DFT results

Ga$_2$Au (Fm$\bar{3}$m)
functional: r²SCAN
aggregate shear modulus: 19.0 GPa
isotropic modulus of elasticity E: 53.1 GPa
Poisson's ratio (polycrystalline average): 0.400
elastic modulus C$_{11}$: 105 GPa
elastic modulus C$_{12}$: 80.3 GPa
elastic modulus C$_{13}$: 80.3 GPa

Li$_2$GeO$_3$ (Cmc2$_1$)
functional: optB88-vdW
mean atomic volume: 11 Å³ per atom
experimental value: volume 10.66 Å³/atom (diffraction)

C14 TiCr2 (P63/mmc)
functional: revTPSS
incompressibility: 216 GPa
experimental value: bulk modulus 159 GPa (C14)

B2 RuSc (Pm$\bar{3}$m)
functional: RPBE
mean atomic volume: 17 Å³ per atom
experimental value: volume 16.43 Å³/atom (diffraction)

CuSiO$_3$·H$_2$O dioptase
functional: PBEsol, at 300 K with vibrations, on the crystal relaxed again in that
mean atomic volume: 10 Å³ per atom
experimental value: volume 9.34 Å³/atom (diffraction)

hexagonal CuSe
functional: BEEF-vdW
lattice constant a: 4.075 Å
cell parameter along the c axis: 17.751 Å
experimental value: a = 3.938, c = 17.25 Å (klockmannite)

monazite LaPO$_4$, on the r2SCAN structure
functional: G0W0 from r2SCAN
calculated smallest direct gap: 9.17 eV
experimental value: band gap 8.7 eV

Bi4Si3O12 (I-43d)
functional: r²SCAN
ΔH$_f$: -2.2 eV atom⁻¹

defect chalcopyrite HgIn2Te4 (I-4), on the r2SCAN+rVV10 structure
functional: G0W0 from r2SCAN, plus r2SCAN's shift by spin-orbit coupling
calculated smallest direct gap: 1.18 eV
experimental value: band gap 0.86 eV

GaY (Cmcm)
functional: LDA
mean atomic volume: 22 Å³ per atom
experimental value: volume 23.79 Å³/atom (diffraction)

cubic Laves phase Pt$_2$Ce
functional: HSEsol
lattice constant a: 7.695 Å
experimental value: a = 7.73 Å (MgCu2 type (C15), X-ray diffraction)

PtLa (Cmcm)
functional: r2SCAN+D3
ΔH$_f$: -1.2 eV atom⁻¹
experimental value: formation enthalpy -199 kJ/mol, or -1.03 eV/atom (298 K, high temperature calorimetry)